Crystal & Symmetry & System & Functional & Remark & Result & experimental value \\
\hline
In$_4$Sn$_4$Bi$_3$Sb & P$\bar{4}$3m & - & MS-B86bl & doubtful & density of states N(E) averaged over approximately E$_F$ ± 0.4 eV 0.319 states/eV per atom & - \\
GaVO4 & Cmcm & +1.5% uniaxial strain along [100], other dimensions held & r2SCAN & - & ΔE vs. the undeformed cell 2.000 meV atom⁻¹; longitudinal stress in uniaxial tension (+) or compression (−) 4.115 GPa & - \\
Ga$_3$Al$_2$P$_4$As & R3m & +1.5% biaxial strain in the (0001) plane, other dimensions held & TPSS & - & hole effective mass m$_h$* harmonically averaged over directions 0.233 m₀; ΔE vs. the undeformed cell 5.589 meV atom⁻¹; direction-averaged in-plane stress σ$_{ip}$ (positive for tension) 2.775 GPa & - \\
HfO$_2$ (hafnia) & Pnma & - & PBEsol & doubtful & hole effective mass m$_h$* harmonically averaged over directions 3.345 m₀ & - \\
KLaI$_4$ & P4/mmm & - & HSE06 & - & crystallographic density D$_x$ 4.345 g/cm³; average nearest-neighbour interatomic distance 3.413 Å; cell length a 5.578 Å; c-axis length 8.422 Å; average of the 9 shortest interatomic distances from the I site 3.729 Å & - \\
Ti$_4$Ga$_2$S & C2/m & - & PBEsol & - & volume 16 Å³/atom & - \\
AlNbRu$_4$Co$_2$ & Pmm2 & - & RPA@r2SCAN & - & ΔH$_f$ -0.1 eV per atom & - \\
Na3PS4 & Pmn21 & on the lattice of Na3PSe4 & HSE06 & - & theoretical energy gap 3.6 eV & unstrained Na3PS4 (P-421c): band gap 4.05 eV (powder, UV-vis diffuse reflectance) \\
Na$_2$CrF$_6$ & P$\bar{3}$ & - & PBE+U & - & largest local spin magnetic moment μ$_{spin}$ 2.020 μ_B & - \\
Cs$_2$UO$_2$Cl$_4$ (dicesium uranyl tetrachloride) & C2/m & +3% biaxial strain in the (010) plane & HSE06 & - & theoretical energy gap 4.3 eV & - \\
Sc3Co2Zn & P4/mmm & - & PBEsol & not the ground state; doubtful & volume 16 Å³/atom & - \\
α-tin monoselenide & - & +1.5% uniaxial strain along [001], other dimensions held & HSE06 & - & theoretical smallest valence-to-conduction band gap at the same k-point 1.480 eV & unstrained SnSe (orthorhombic, Pnma): smallest direct gap 1.2 eV (300 K) \\
FeBi$_3$O$_7$ & C222$_1$ & - & AM05 & not the ground state & density of states N(E) averaged over approximately E$_F$ ± 0.4 eV 0.311 states/eV per atom; spin polarization P close to the Fermi level 15.14 %; largest local spin magnetic moment μ$_{spin}$ 2.209 μ_B & - \\
Cu2ZnO4 & I41/a & - & r2SCAN & - & ΔH$_f$ -0.9 eV per atom & - \\
CoAsS (cobalt sulfarsenide) & P2/m & - & r2SCAN & - & minimum Co–neighbor distance d$_{min}$ 2.213 Å & - \\
Sc$_3$As$_2$Se & C2/m & C2/m order & r2SCAN & - & theoretical energy gap 0.0 eV & - \\